ordered GaSe0.5S0.5, nanosheet | HSE06@PBE | calculated band gap: 3.18 eV
Ga2In3P4As in R3m | LDA (remark: doubtful: it includes the strain energy of another functional's geometry) | ΔH_f: -0.24 eV per atom
MoAl2 in P4/mmm, +1.5% biaxial strain in the (001) plane, other dimensions held | r2SCAN | lowest zone-center optical phonon frequency (negative if imaginary): 162.8 cm-1
ordered AlP0.25As0.75 in P-43m | PBEsol (remark: doubtful) | total (electronic + ionic) dielectric constant: 11.3
Heusler LuCu2In in Fm-3m | PET-OMAD-S (machine-learned potential) | lowest zone-center optical phonon frequency (negative if imaginary): 107.5 cm-1
ZnYPO in R-3m, +1.6% biaxial strain in the (10-10) plane | PET-OMAD-S (machine-learned potential) | strain energy E_s: 4.877 meV per atom | mean in-plane stress σ_∥ (positive = tensile): 2.979 GPa
HfVS4 in P-3m1 | LDA (VWN) | DOS near E_F (about ±0.4 eV): 0.453 states/eV per atom | spin polarization P close to the Fermi level: 49.01 % | maximum local spin moment: 0.954 μ_B
Sb2SeTe2, nanosheet, +2% uniaxial strain along a shortest lattice vector | HSE06@PBE | EA: 4.37 eV
MgCo3O4 (magnesium cobalt oxide) in Amm2 | r2SCAN (remark: not the ground state) | electron band mass: 0.28 m_e
monoclinic hafnia in P21/c | PBE | lattice constant a: 5.167 angstrom | lattice parameter b: 5.218 angstrom | cell length c: 5.343 angstrom | ρ: 9.848 g/cm³ | average nearest-neighbor distance ⟨d_NN⟩: 2.094 angstrom | angle β between the conventional lattice vectors a and c: 99.73 deg [experiment: a = 5.117, b = 5.175, c = 5.291 Å (on the paper's own axes), density = 10.3 g/cm³ (monoclinic, powder)]
tungsten trisulfide in P4/ncc | PBEsol | ΔH_f: -0.35 eV per atom
InSi2N in P63/mmc | PBE | ρ: 5.069 g/cm³ | average nearest-neighbor distance ⟨d_NN⟩: 2.348 angstrom | lattice constant a: 2.944 angstrom | cell length c: 16.14 angstrom | mean distance between the silicon site and the 3 closest atoms: 2.149 angstrom
PbCs2GeI6 in P4/mmm | AM05 | hole effective mass (harmonic mean over directions): 0.107 m_e
InGaAlAs3 in P3m1 | GFN1-xTB (tight binding) (remark: without LO-TO splitting) | highest phonon wavenumber at q = 0 (without LO–TO splitting): 326 cm-1
PbGeSi2O8 in P3m1 | r2SCAN | ρ: 3.094 g/cm³ | average nearest-neighbor distance ⟨d_NN⟩: 1.675 angstrom | lattice constant a: 5.459 angstrom | cell length c: 9.648 angstrom | mean distance between the lead site and the 4 closest atoms: 1.980 angstrom
Sr-Hf-Zn compound SrHfZn2 in P4/mmm, -2% uniaxial strain along [001] | PBEsol | volume: 21.1 A^3/atom
ScGaB2N4 in P-42m, -0.8% uniaxial strain along [110] | PBEsol | volume: 8.9 A^3/atom
SnMg6S4Te3 in Immm | PET-OMAD-S+D3(BJ) (machine-learned potential) | volume: 21.0 A^3/atom
technetium trioxide in Pm-3m | LDA | ν_H: 0.279 | longitudinal acoustic velocity (polycrystalline average): 9.372 km s⁻¹ | polycrystalline shear wave velocity: 5.192 km s⁻¹ | Debye temperature from elastic constants: 737.9 K
beta-indium monoselenide, +0.8% biaxial strain in the (0001) plane | PBE+D3 | strain energy E_s: 0.907 meV per atom | mean in-plane stress σ_∥ (positive = tensile): 0.570 GPa
GeZrO4 in Cmmm | MACE-MPA-0 (machine-learned potential) | lowest zone-center optical phonon frequency (negative if imaginary): 134.6 cm-1
iron trigallide in P42/mnm, -1.5% biaxial strain in the (001) plane | PBE | volume: 15.9 A^3/atom [experiment: unstrained FeGa3 (P42/mnm): volume = 16.12 Å³/atom (diffraction)]
IrCoNi2Si4 (iridium cobalt nickel silicide) in Pm, -1.5% biaxial strain in the (001) plane | PBEsol | calculated band gap: 0.00 eV
ordered Sn0.25Si0.75 in P-4m2, +2% biaxial strain in the (110) plane | PBE (remark: without LO-TO splitting) | highest phonon wavenumber at q = 0 (without LO–TO splitting): 431 cm-1
ordered Ge0.25Si0.75O2 in P2/m, +2% biaxial strain in the (001) plane | PBEsol | electron band mass: 0.40 m_e
Ca-In compound CaIn2 in P63/mmc, +1.5% biaxial strain in the (10-10) plane | r2SCAN | calculated band gap: 0.00 eV
PbSiAs2 in R3m | rev-vdW-DF2 | DOS near E_F (about ±0.2 eV): 0.130 states/eV per atom
GeSc2Te4 in I-4m2 | PET-MAD-S 1.6 (machine-learned potential) | volume: 29.5 A^3/atom
SiO2 in Fd-3m | LDA | volume: 17.1 A^3/atom [experiment: volume = 15.04 Å³/atom (diffraction)]
TaCu2N2Br in P-6m2 | r2SCAN (remark: doubtful: it includes the strain energy of another functional's geometry) | ΔH_f: -0.19 eV per atom
ordered Sc0.5In0.5N in P3m1 | r2SCAN (remark: doubtful: it includes the strain energy of another functional's geometry) | ΔH_f: -1.06 eV per atom
GeZr2O6 in C2 | mBJ | electron band mass: 1.85 m_e